First-principles data

According to anisotropic Eliashberg theory in r2SCAN, C11b HfPd₂ has an anisotropic Migdal–Eliashberg critical temperature T_c calculated with r²SCAN of 0.0 K.
According to r2SCAN, tetragonal Y₂InH₂ [I4/mmm, no. 139] has a computed energy band gap of 0.0 eV.
According to r2SCAN+rVV10, orthorhombic Ca₂CdAs₂ [Cmc2₁, no. 36] has a cell volume per atom of 25 Å^3/atom. Experimentally, it has a volume of 25.44 Å³/atom (296 K, diffraction).
At the r2SCAN+rVV10 level, orthorhombic NaCuS [Pnma, no. 62] shows a formation energy of -0.7 eV per atom.